Computed values

- TiFeRuSi (F-43m): r²SCAN ΔH$_f$ -0.7 eV per atom
- Ca$_3$Sn$_2$O$_7$ (Cmc2$_1$), (010) slab: r²SCAN specific surface energy 1.3 J/m²
- YBiAsI$_3$ (P3): r2SCAN+rVV10 volume 41 Å3/atom
- AgZnF3 (Pm-3m): r²SCAN volume 13 Å3/atom; vs observed: volume 11.77 Å³/atom (diffraction)
- WSeS (P-3m1), (0001) slab: HSE06, as a correction to r2SCAN+rVV10 (remark: about 0.7 eV more on a face of like energy) ionisation energy (IE) of the most stable crystal face calculated with HSE06 4.24 eV, electron affinity χ calculated with HSE06 3.27 eV
- NiPt$_2$Ag$_2$ (R-3m): r2SCAN+rVV10 D$_{calc}$ 14.73 g/cm3, energy above the lowest-energy combination of other phases 27 meV per atom, cohesive energy 4.76 eV per atom, electronic density of states at the Fermi level N(E$_F$) 0.60 per eV per atom
- TiTaB$_3$ (Cmcm), (131) slab: GGA-PBEsol vacuum work function 4.5 eV
- B20 CoGe, (210) slab: r²SCAN specific surface energy 1.2 J/m²